Compound & Space group & System & Functional & Remark & Result & measured \\
\hline
Pb$_{4}$SSe$_{2}$Te & No. 12 & - & r2SCAN meta-GGA & - & mean atomic volume 30.0 Å3/atom & - \\
Rb2CdGeSe4 & I-4 & I-4 order with 100% unlike pairs & HSE06 hybrid DFT & - & calculated VBM–CBM gap 2.50 eV & - \\
GeCN$_{2}$ & No. 194 & - & vdW-DF-cx & - & calculated smallest valence-to-conduction band gap at the same k-point 1.220 eV & - \\
MoV$_{3}$C$_{4}$ & No. 123 & - & revTPSS & - & near-Fermi-level density of states (DOS, window half-width ≈ 0.4 eV) 0.564 states/eV per atom & - \\
Pd$_{12}$Ta & No. 204 & - & PET-OMat-S (machine-learned potential) & - & enthalpy of formation -0.14 eV per atom & - \\
U$_{3}$O$_{8}$ & No. 65 & +0.75% equibiaxial strain in (010) & HSE06 hybrid DFT & - & maximum atom-resolved spin moment 0.845 Bohr magnetons; E$_{strained}$ − E$_{unstrained}$ 2.157 meV/atom; mean in-plane stress (negative in compression) 3.026 GPa & - \\
TaNbPdSe6 & Cm & - & HSE06 hybrid DFT & doubtful: it includes the strain energy of another functional's geometry & enthalpy of formation -0.82 eV per atom & - \\
PdHf$_{2}$As$_{4}$ & No. 115 & - & PET-MAD-S 1.6 (machine-learned potential) & - & enthalpy of formation -0.75 eV per atom & - \\
Co2Ni2GeSi & P4mm & - & DFT (PBEsol) & - & elastic tensor component C$_{13}$ 160.8 GPa; elastic tensor component C$_{33}$ 346.9 GPa; elastic tensor component C$_{44}$ 39.61 GPa; maximum atom-resolved spin moment 0.350 Bohr magnetons; Poisson's ratio (Voigt–Reuss–Hill average) 0.388 & - \\
LiNa$_{3}$O$_{4}$ & No. 38 & - & DFT (PBEsol) & - & wavenumber of the lowest-lying optical phonon at the Brillouin zone centre (negative if imaginary) 28.53 1/cm & - \\
SrPd2AsP3 & Imm2 & +1.6% biaxial strain in the (010) plane & r2SCAN+SOC & - & near-Fermi-level density of states (DOS, window half-width ≈ 0.2 eV) 0.204 states/eV per atom; E$_{strained}$ − E$_{unstrained}$ 5.475 meV/atom; mean in-plane stress (negative in compression) 2.564 GPa & - \\
Al$_{3}$PtNi$_{2}$ & No. 156 & -1% equibiaxial strain in (10$\bar{1}$0) & DFT (PBEsol) & - & mean atomic volume 13.2 Å3/atom & - \\
Cu$_{5}$AuAg$_{2}$ & No. 38 & - & DFT (PBEsol) & - & near-Fermi-level density of states (DOS, window half-width ≈ 0.2 eV) 0.283 states/eV per atom & - \\
TlKMg$_{2}$Cs$_{2}$Te$_{4}$ & No. 8 & - & DFT (PBEsol) & - & directionally averaged hole effective mass (harmonic mean) 0.675 m0 & - \\
B4 MgSe & - & uniaxial [1$\bar{1}$00] strain of -0.75% & HSE06@PBE & - & calculated smallest valence-to-conduction band gap at the same k-point 3.585 eV & unstrained MgSe (zinc blende, F-43m): band gap 4.05 eV (300 K) \\
Ta2CrCo & P4/mmm & - & PET-OMat-S (machine-learned potential) & - & compression modulus 211 GPa & - \\
CuThSbO & No. 129 & - & DFT (PBEsol) & - & near-Fermi-level density of states (DOS, window half-width ≈ 0.2 eV) 0.071 states/eV per atom & - \\
CuO & C2/m & - & DFT-LDA & - & mean atomic volume 9.4 Å3/atom & CuO (C2/c): volume 10.13 Å³/atom (diffraction) \\
NiIr$_{2}$ & No. 164 & +1.5% equibiaxial strain in (11$\bar{2}$0) & r2SCAN meta-GGA & - & strain perpendicular to the (11$\bar{2}$0) plane -0.870 % & - \\
C$_{6}$H$_{6}$N$_{4}$O$_{2}$ & No. 2 & -1.5% equibiaxial strain in (001) & r2SCAN+D3(BJ) & doubtful & conduction-band effective mass 2.41 m0 & - \\
Y$_{2}$Co$_{2}$CIn$_{2}$ & No. 12 & - & DFT (PBEsol) & - & theoretical density 7.041 g/cm3; average nearest-neighbor distance ⟨d$_{NN}$⟩ 2.204 Å; cell length a 11.16 Å; unit cell dimension b 3.808 Å; unit-cell parameter c 7.386 Å; conventional unit cell angle β 126.2 ° & - \\
PtNiLi$_{4}$Se$_{4}$ & No. 8 & - & DFT (PBEsol) & doubtful: the gap is so narrow that the bands may be inverted & directionally averaged hole effective mass (harmonic mean) 0.604 m0 & - \\
CuBrI & No. 36 & under 4 GPa pressure & HSE06+D3(BJ) & - & calculated VBM–CBM gap 0.00 eV & - \\
V4N & Pm-3m & - & r2SCAN meta-GGA & - & mean atomic volume 12.0 Å3/atom & - \\
GaAlNi$_{3}$Ti & No. 25 & - & PET-OMat-S (machine-learned potential) & doubtful & enthalpy of formation -0.47 eV per atom & - \\
SnHg$_{5}$Ca$_{5}$Li & No. 44 & - & MACE-MPA-0 (machine-learned potential) & - & compression modulus 29 GPa & - \\
Mn$_{4}$Sr$_{2}$Si$_{3}$Ge & No. 38 & under 8 GPa pressure & DFT (PBEsol) & - & longest Si–X distance (X = first-shell neighbor) 2.321 Å; relative change in volume ΔV/V$_{0}$ -7.715 % & - \\
Mg2ZrTiO6 & R3 & +3% biaxial strain in the (11-20) plane & HSEsol & - & calculated smallest valence-to-conduction band gap at the same k-point 5.258 eV; optical transition energy (median) 8.966 eV & - \\
AuPd$_{2}$Ca$_{4}$ & No. 166 & - & r2SCAN meta-GGA & - & near-Fermi-level density of states (DOS, window half-width ≈ 0.2 eV) 0.410 states/eV per atom & - \\
Pd$_{3}$Rh & No. 12 & - & HSE06 hybrid DFT & - & calculated VBM–CBM gap 0.00 eV & - \\
MgSr$_{2}$H$_{6}$ & No. 164 & - & mBEEF & - & enthalpy of formation -0.49 eV per atom & - \\
NiFe$_{3}$ & No. 10 & - & PBEsol+DMFT & - & max. long-lived d moment (PM state) 1.932 Bohr magnetons; highest instantaneous on-site magnetic moment of the d electrons 2.424 Bohr magnetons & - \\